Calculated properties

When Sr2Co2O5 (Ima2) is calculated with PBE+D3, the ΔHf is -1.9 eV per atom.
We ran rev-vdW-DF2 on trigonal Na2SO3 (P-3) and found that its ΔHf is -1.8 eV per atom. When it is measured, the formation enthalpy is -1090 kJ/mol, or -1.883 eV/atom (trigonal, 298 K).
When monoclinic CoPS3 (C2/m) is calculated with MS2, the average volume per atom is 19 Å³ per atom.
When orthorhombic Ba3ThSe7 (Imm2) is calculated with BLYP, the unit-cell edge length a is 5.989 Å, the lattice parameter b is 12.875 Å and the c is 9.840 Å.
When K2EuGeSe5 (P21/c) is calculated with revPBE (remark: it relaxed far from the starting structure), the spin moment of europium is 6.80 μB.
When FeB-type ZrSi is calculated with revPBE+D3, the unit-cell edge length a is 6.887 Å, the lattice parameter b is 3.737 Å and the c is 5.242 Å. In the lab, it shows a = 6.968, b = 3.778, c = 5.291 Å (diffraction, on the paper's own axes).
We ran PBE+D3 on orthorhombic CsCu2I3 (Cmcm) and found that its unit-cell edge length a is 10.157 Å, its lattice parameter b is 13.039 Å and its c is 6.100 Å. Experimentally, it has a = 10.505, b = 13.147, c = 6.072 Å (diffraction, on the paper's own axes).
We ran revPBE+D3 on ilmenite CoTiO3 (remark: D3 may have made this false) and found that its electronic dielectric constant is 12.1. Measurements on it find an electronic permittivity of 5.18 (ilmenite, single crystal, in the basal plane, 300 K, far-infrared reflectivity fit).
We ran vdW-DF2 on CsLaP4O12 (P21) and found that its average volume per atom is 17 Å³ per atom. Experiment gives it a volume of 16.23 Å³/atom (293 K, diffraction).
When orthorhombic Si2ON2 (Cmc21) is calculated with r²SCAN+D3, the calculated energy band gap is 5.7 eV.
When L10 NbIr is calculated with PBE0, the unit-cell edge length a is 2.847 Å and the c is 3.860 Å. Experiment gives it a = 2.848, c = 3.863 Å (diffraction).
When α-TiPd is calculated with HSE06+D3 (remark: in its own antiferromagnetic order), the total magnetic moment per atom is 0.0 μ_B/atom.
We ran r²SCANh on B2 CsBr and found that its calculated energy band gap is 5.8 eV. Experimentally, it has a band gap of 7.3 eV.
We ran AM05 on MnGeP2 chalcopyrite and found that its ΔHf is 0.0 eV per atom.
We ran vdW-DF-cx on demicheleite-(Br) (BiSBr) (Pnma) and found that its unit-cell edge length a is 8.122 Å, its lattice parameter b is 4.037 Å and its c is 9.756 Å. Experiment gives it a = 8.155, b = 4.064, c = 9.86 Å (powder X-ray diffraction, on the paper's own axes).
We ran r²SCANh on orthorhombic IrS2 (Pnma) and found that its calculated energy band gap is 1.2 eV. In experiments on it, the optical gap is 0.9 eV (orthorhombic, polycrystal, p-type).